- PdPtSi2 (No. 31), sheared by +1.12% between the [001] and [100] axes: r2SCAN+rVV10 density of electronic states g(E) within roughly 0.2 eV on either side of the Fermi level 0.214 states/eV per atom
- face-centered cubic Co: WC density of electronic states g(E) within roughly 0.2 eV on either side of the Fermi level 1.188 states/eV per atom, average band velocity magnitude at E_F 3.683 10⁵ m/s, spin polarisation near the Fermi level -73.51 %, maximum atom-resolved spin moment 1.666 μB, C11 326.8 GPa, C12 192.6 GPa [observed: C11 = 225 GPa (298 K), C12 = 160 GPa (298 K); Co (cubic close-packed (fcc), nanocrystalline, Fm-3m): ordered moment = 1.8 μB (film, 21.6 nm, for Co, 300 K, SQUID magnetometry)]
- Fe6AlBiN2 (Fm-3m): DFT (PBEsol) density of electronic states g(E) within roughly 0.2 eV on either side of the Fermi level 1.008 states/eV per atom, spin polarisation near the Fermi level -46.80 %, maximum atom-resolved spin moment 1.659 μB
- S4VW, nanosheet: DFT-LDA density of electronic states g(E) within roughly 0.2 eV on either side of the Fermi level 0.498 states/eV per atom
- Mo2Rh3 (No. 164): DFT (PBE) density of electronic states g(E) within roughly 0.2 eV on either side of the Fermi level 1.352 states/eV per atom
- β′-ZnAg (Pm-3m): DFT (PBEsol) density of electronic states g(E) within roughly 0.2 eV on either side of the Fermi level 0.240 states/eV per atom, G_VRH 27.95 GPa, Hill-averaged Young's modulus 77.60 GPa, C11 123.7 GPa, C12 111.8 GPa, C44 67.39 GPa [observed: C11 = 101.9 GPa (ultrasonic pulse-echo data of Matsuo 1980), C44 = 54.8 GPa (ultrasonic pulse-echo data of Matsuo 1980)]
- CSi7 (No. 38): DFT (PBEsol) density of electronic states g(E) within roughly 0.2 eV on either side of the Fermi level 0.109 states/eV per atom
- CoPd (No. 187): revPBE density of electronic states g(E) within roughly 0.2 eV on either side of the Fermi level 0.987 states/eV per atom, average band velocity magnitude at E_F 3.454 10⁵ m/s, spin polarisation near the Fermi level -73.49 %, maximum atom-resolved spin moment 1.979 μB [observed: CoPd (phase not stated): ordered moment = 1.97 μB (for Co, neutron diffraction)]
- NZr (No. 194), ε_biax = -0.5% in the (11-20) plane: DFT-LDA density of electronic states g(E) within roughly 0.2 eV on either side of the Fermi level 0.254 states/eV per atom, ΔE vs. the undeformed cell 1.017 meV/atom, ⟨σ_∥⟩ (tension positive) -2.969 GPa
- C3Sn5 (No. 8): DFT-LDA density of electronic states g(E) within roughly 0.2 eV on either side of the Fermi level 0.242 states/eV per atom
- Ta6W (No. 69): DFT-LDA density of electronic states g(E) within roughly 0.2 eV on either side of the Fermi level 1.167 states/eV per atom
- CoNiSi4 (No. 166), uniaxially strained by +1.5% along [0001]: rev-vdW-DF2 density of electronic states g(E) within roughly 0.2 eV on either side of the Fermi level 0.195 states/eV per atom, ΔE vs. the undeformed cell 1.986 meV/atom, applied uniaxial stress (σ > 0 for tension) 3.271 GPa